compound; symmetry; case; method; remark; ΔHf [eV atom⁻¹]; experiment
tetragonal MgSn3O4; P4mm, No. 99; -; r2SCAN+D3(BJ); -; -1.69; -
tetragonal TaZn3; I4/mmm, No. 139; -; MACE-MPA-0 (machine-learned potential); -; 0.04; -
monoclinic ordered KTe0.75Se0.25; Pm, No. 6; -; r²SCAN; -; -1.02; -
trigonal PdAu2InBi; P3m1, No. 156; -; DFT-LDA; doubtful: it includes the strain energy of another functional's geometry; 0.03; -
tetragonal SbAl4N2As3; I-4m2, No. 119; -; r²SCAN; -; -0.44; -
tetragonal Co2PtPdSi2; P-4m2, No. 115; -; r²SCAN; -; -0.41; -
BaLaFeNbO6; I-4; -; vdW-DF2; doubtful: it includes the strain energy of another functional's geometry; -3.00; -
trigonal Hf4VSSe9; P3m1, No. 156; -; r2SCAN+D3(BJ)-ATM; -; -1.40; -
Li4FeN2; Immm; -; r²SCAN; -; -0.36; -
Ti4NbMo5; P4/mmm; -; PET-OMat-S (machine-learned potential); -; -0.04; -
hexagonal Nb2V3N5; P-6m2, No. 187; -; PET-OMat-S (machine-learned potential); -; -1.13; -
cubic RbCdCl3; Pm-3m; -; HSE; doubtful: it includes the strain energy of another functional's geometry; -1.56; RbCdCl3 (Pnma): formation enthalpy -856.3 kJ/mol (by solution calorimetry)
orthorhombic Rb4AuI2Cl; Imma, No. 74; -; GGA-PBEsol; -; -1.31; -
rhombohedral MgIrF6; R-3, No. 148; -; r2SCAN+D3(BJ); -; -2.48; -
tetragonal Y2PdZn; P4/mmm, No. 123; -; AM05; -; -0.60; -
Mg3Y2Lu2Co2; C2/m; C2/m order with 75% unlike pairs; PET-OMat-S (machine-learned potential); -; -0.17; -